* MgZrPdCd [F-43m, no. 216]: vdW-DF-cx computed energy gap 0.00 eV
* Ti5Cu6Al [Immm], +1.6% biaxial strain in the (010) plane, other dimensions held: DFT-HSE06 total magnetic moment per atom 0.43 Bohr magnetons per atom
* Ba2Ni3PdP8 [P-4m2]: DFT-HSE06 electronic density of states near the Fermi level (within about 0.4 eV) 0.262 states/eV per atom
* double perovskite Ba2MgUO6, +2% equibiaxial strain in (111): DFT-PBEsol (remark: without LO-TO splitting) highest optical phonon frequency at Γ 728 1/cm; vs observed: unstrained Ba2MgUO6 (Fm-3m): highest zone-centre phonon 753 cm⁻¹ (powder, Raman)